Within rigid-ion Morse (force field), monoclinic ordered Ge0.25Si0.75O2 in C2 (uniaxial ε_[010] = +2.4%, ε_⊥ = 0) is found to have a strain energy of 1.181 meV atom⁻¹ and a uniaxial tensile stress (negative in compression) of 1.087 GPa.
Within MS2, a 2D slab of SnS2 is found to have a calculated electronic band gap of 2.06 eV.
Within SevenNet-l3i5 (machine-learned potential), tetragonal ordered Sc0.5Al0.5N in P4/mmm is found to have a ΔH_f of -1.43 eV/atom.
Within rev-vdW-DF2, orthorhombic GeS in Pnma is found to have a cell volume per atom of 20.9 Å3/atom. Measurements on GeS (Pnma) find a volume of 20.48 Å³/atom (diffraction).
Within rigid-ion Morse (force field), rhombohedral ordered Mg0.2Zn0.8O in R3m (+2% (10-10) biaxial strain) is found to have a cell volume per atom of 11.9 Å3/atom.
trigonal ordered In0.25Ga0.75Se in P3m1 was studied in HSE06@PBE, where its calculated minimum vertical band gap equals 1.301 eV.
B2NAs in P-6m2 was studied in LDA (remark: without LO-TO splitting), where its top zone-centre optical mode equals 1229 1/cm.
Within r2SCAN+rVV10, MoP in P-6m2 (at 4.5 GPa) is found to have a ρλ perpendicular to the c-axis of 12.85 10⁻¹⁶ Ω m² and a ρ × λ parallel to the c axis of 9.089 10⁻¹⁶ Ω m².
Within PBEsol, TaSbO5 in P1 (P1 order with 33% unlike pairs) is found to have a total energy with respect to the Pm-ordered phase of -16.30 meV atom⁻¹.
orthorhombic Cr3Hf2ZrN6 in Amm2 was studied in PET-OMat-S (machine-learned potential), where its lowest optical-branch frequency at the BZ center (negative for an imaginary mode) equals 101.0 1/cm.
Within GFN1-xTB (tight binding), orthorhombic Al3PAs2 in Imm2 is found to have a Voigt–Reuss–Hill shear modulus of 31.74 GPa, an E_Hill of 82.46 GPa, a Hill-averaged Poisson ratio of 0.299, an empirical Vickers hardness estimate of 4.793 GPa, a polycrystalline longitudinal elastic wave velocity v_l of 5.732 km s⁻¹ and a transverse sound velocity v_t of the polycrystalline aggregate of 3.069 km s⁻¹.
tetragonal NiRu in P4/mmm (fixed NiCu cell) was studied in revPBE, where its net magnetization equals 0.00 μ_B/atom.
orthorhombic ordered SrHf0.5Ti0.5O3 in Pmm2 was studied in LAK, where its electron effective mass m* equals 1.41 m0.
CoNiTe2 in P-3m1 (+2% uniaxial strain along [0001]) was studied in SevenNet-l3i5 (machine-learned potential) (remark: without LO-TO splitting), where its top zone-centre optical mode equals 177 1/cm.
Within PBEsol, rhombohedral GaAlO3 in R32 (biaxially strained by +2% in the (0001) plane, cell otherwise fixed) is found to have a strain energy of 12.28 meV atom⁻¹ and a mean in-plane normal stress in the tension-positive convention of 10.83 GPa.
Within LDA, trigonal Ga3AlN3P in P3m1 ([0001], [1-100] shear strain component = +2.25%) is found to have an electronic DOS in a window of about ±0.2 eV centered on the Fermi energy of 0.057 states/eV per atom, a strain energy of 1.341 meV atom⁻¹ and a stress in shear of 1.470 GPa.
Within HSE06, orthorhombic Ga2O3 in Pna21 (fixed Al2O3 cell) is found to have a calculated minimum vertical band gap of 5.453 eV. As measured, unstrained Ga2O3 (ε (κ), Pna21) has a smallest direct gap of 5.0 eV.
Within PBEsol, Ce2SnO6 in P-3m1 is found to have a calculated electronic band gap of 1.55 eV.
trigonal Ga3PSb2 in P3m1 (+1% [11-20] uniaxial strain) was studied in PBEsol, where its cell parameter a equals 4.168 Å, its c lattice constant equals 10.21 Å, its density equals 5.194 g/cm³, its average nearest-neighbor distance equals 2.497 Å, its minimum distance from Sb to its nearest neighbors equals 2.592 Å and its largest Sb–ligand distance in the first coordination shell equals 2.651 Å.
CaZnC2O6 in R-3 was studied in PBEsol, where its cell parameter a equals 4.821 Å, its c lattice constant equals 15.92 Å, its density equals 3.505 g/cm³ and its average nearest-neighbor distance equals 1.481 Å. When CaZnC2O6 (R-3) is measured, a = 4.818, c = 16.029 Å (minrecordite) and the density is 3.45 g/cm³ (minrecordite, dolomite type, specific gravity).
trigonal ordered AlTe0.5Se0.25S0.25 in P3m1 (fixed Ga4Te2SeS cell) was studied in GW (G₀W₀@PBE), where its calculated electronic band gap equals 1.39 eV.
Within PBEsol, 33R-SiC in R3m (+1.6% uniaxial strain along [0001]) is found to have an average lateral strain of -0.142 %.
Within LDA, orthorhombic ordered Sn0.2Si0.3Ge0.5 in Imm2 (+3% [010] uniaxial strain) is found to have a cell volume per atom of 23.4 Å3/atom.
orthorhombic ordered Mg0.25Zn0.75O in Pmm2 (-0.75% (001) biaxial strain) was studied in SCAN, where its electron effective mass m* equals 0.24 m0.
rammelsbergite (NiAs2) in Pnnm (+1.6% biaxial strain in the (001) plane) was studied in MACE-MPA-0 (machine-learned potential), where its strain energy equals 3.473 meV atom⁻¹ and its mean in-plane normal stress in the tension-positive convention equals 2.001 GPa.
cubic Cs4SeS4 in P-43m (+1.5% (111) biaxial strain) was studied in PBEsol, where its low-frequency dielectric constant equals 14.0.
Within LDA, NbW2CN2 in P-6m2 (+1.2% uniaxial strain along [0001]) is found to have an average lateral strain of -0.275 %.
orthorhombic ordered In0.25Ga0.75P0.75Sb0.25 in Pmm2 was studied in PBE, where its cell volume per atom equals 24.2 Å3/atom.
Within LAK, trigonal CdS in P3m1 (+3% (0001) biaxial strain) is found to have a calculated minimum vertical band gap of 1.664 eV. Measurements on unstrained CdS (P63mc) find a band gap of 2.4 eV (bulk).
Within MACE-MPA-0 (machine-learned potential), tetragonal RuCoAl2 in P4/mmm is found to have an elastic constant C44 of 137.6 GPa, a Hill-averaged Poisson ratio of 0.236, a polycrystalline longitudinal elastic wave velocity v_l of 7.176 km s⁻¹, a transverse sound velocity v_t of the polycrystalline aggregate of 4.219 km s⁻¹ and a Debye temperature (elastic) of 596.5 K.
Within rev-vdW-DF2, trigonal Ge2InGaTe5 in P3m1 (+2% (0001) biaxial strain) is found to have a calculated electronic band gap of 0.00 eV.
Within PBEsol, monoclinic ordered Hf0.25Zr0.5Ti0.25O2 in Pm (-0.5% [001] uniaxial strain) is found to have a cell volume per atom of 19.7 Å3/atom.